Simulation summary

Within r2SCAN+rVV10, RuNiGe2 in P21 is found to have a volume of 13.3 Å³/atom. An isolated sheet of WSSe in Cm, monoclinic (2-layer) was studied in DFT (PBE), where its calculated smallest direct gap equals 1.520 eV. As measured, WSSe (alloy, P63/mmc) has an optical gap of 1.77 eV (1 layer, micro-photoluminescence peak). A neutral vacancy on the Si sublattice (V_Si) (site 2 of 4) in Ti3LaSi4 in Pm, monoclinic (32-atom cell, chemical potentials of the pure elements) was studied in DFT-LDA, where its defect formation energy equals 1.11 eV. A W atom occupying a Nb lattice site (W_Nb) in A15 AlNb3 (1 out of 24) was studied in DFT (PBEsol), where its density of states within about 0.4 eV of the Fermi level equals 1.229 states/eV per atom.